Simulation summary

We ran DFT (PBEsol) on Sr3Ca3HfO8 (space group C2/m) (uniaxial strain ∥ [001]: +2%) and found that its mean atomic volume is 16 A^3/atom.
When SrLaZn2Si2 (space group Pmma) is calculated with DFT (PBEsol), the formation energy from the elements is -0.5 eV/atom.
We ran DFT (PBEsol) on Mg3LaSc2 (space group P4/mmm) and found that its lowest optical phonon frequency at Γ (imaginary shown as negative) is 76.47 cm-1.
We ran r2SCAN meta-GGA on Cu5FCl4 (space group I4/mmm) (remark: doubtful: the gap is so narrow that the bands may be inverted) and found that its effective mass of electrons is 0.37 mₑ.
We ran DFT (PBEsol) on Al7N5P2 (space group R3m) and found that its mean atomic volume is 13 A^3/atom.
We ran HSE06 hybrid DFT on NaCaIrH6 (space group P42/mmc) and found that its calculated band gap is 4.6 eV.
When Sc2Ga3 (space group Immm) is calculated with PET-MAD-S 1.6 (machine-learned potential), the G_H is 41.05 GPa, the E_VRH is 105.9 GPa, the ν_H is 0.290, the polycrystalline longitudinal sound velocity is 5.104 km/s, the speed of sound (shear waves, polycrystal) is 2.776 km/s and the Debye temperature from elastic constants is 347.7 K.
We ran DFT-LDA on ZnSnAsP (space group I212121) (uniaxial strain ∥ [100]: +2.4%) (remark: doubtful: the gap is so narrow that the bands may be crossed or inverted) and found that its calculated smallest valence-to-conduction band gap at the same k-point is 0.110 eV.
We ran DFT (PBEsol) on a nanosheet of silver fluoride (-2% in-plane biaxial strain) and found that its work function Φ is 7.7 eV.
When C6H8N2 (space group P21/c) (6 GPa) is calculated with rVV10, the mean atomic volume is 7 A^3/atom. In the lab, C6H8N2 (P21/c) at ambient pressure shows a volume of 9.55 Å³/atom (294 K, diffraction).
We ran sX-LDA on KTlPb2Br6 (space group R3) and found that its calculated smallest valence-to-conduction band gap at the same k-point is 2.877 eV and its 50th-percentile optical transition energy is 5.805 eV.
We ran PET-OMat-S (machine-learned potential) on ZnCd3STe3 (space group P3m1) and found that its single-crystal elastic constant C44 is 13.06 GPa and its ν_H is 0.426.
When Ni3Fe (space group Pmmm) is calculated with DFT (PBEsol), the compression modulus is 224 GPa.
We ran HSE06 hybrid DFT on La2Au6Al (space group P-3m1) (uniaxial strain ∥ [0001]: +1.6%) (remark: doubtful) and found that its energy difference ΔE with respect to the unstrained lattice is 1.173 meV/atom.
When MgGa2HfO6 (space group R3) is calculated with DFT-LDA, the effective mass of electrons is 0.37 mₑ.
We ran r²SCAN+D3(BJ) on gallium(III) telluride (space group Fmm2) and found that its calculated band gap is 0.0 eV. As measured, Ga2Te3 (sphalerite, F-43m) has a band gap of 1.35 eV (298 K).
We ran MACE-MPA-0 (machine-learned potential) on Y4CdAuZn2 (space group Pmm2) and found that its mean atomic volume is 24 A^3/atom.
When a nanosheet of Hf3S4Se2 is calculated with DFT (PBEsol), the conduction band minimum below the vacuum level is 5.1 eV.
When Nb2CoIrNi8 (space group P-4m2) (uniaxial strain ∥ [100]: -0.8%) is calculated with optPBE-vdW, the density of states within about 0.4 eV of the Fermi energy is 1.046 states/eV per atom, the degree of spin polarisation around E_F is -24.69 % and the largest atomic spin magnetic moment is 1.418 μ_B.
We ran HSEsol on Ti3AuIn2 (space group P4/mmm) and found that its density of states within about 0.2 eV of the Fermi energy is 0.575 states/eV per atom.
When Co2PtNi (space group Amm2) is calculated with r2SCAN meta-GGA, the magnetic moment is 1.3 μB per atom.
When RbLi2InF6 (space group R-3) is calculated with G0W0+BSE, the binding energy of the first direct exciton is 2.660 eV, the lowest optically allowed excitonic transition energy is 7.348 eV and the refractive index at 589 nm including excitonic effects is 1.383.
We ran DFT (PBEsol) on Mn2Co4AlGe (space group P4/mmm) (uniaxial strain ∥ [001]: +1.5%) and found that its density of states within about 0.2 eV of the Fermi energy is 0.409 states/eV per atom, its degree of spin polarisation around E_F is 93.85 %, its largest atomic spin magnetic moment is 2.725 μ_B, its energy difference ΔE with respect to the unstrained lattice is 1.340 meV/atom and its uniaxial stress σ (positive in tension) is 2.520 GPa.
When VSnTeS2Se (space group Cm) is calculated with DFT-LDA, the density of states within about 0.4 eV of the Fermi energy is 0.617 states/eV per atom, the degree of spin polarisation around E_F is 31.33 % and the largest atomic spin magnetic moment is 0.938 μ_B.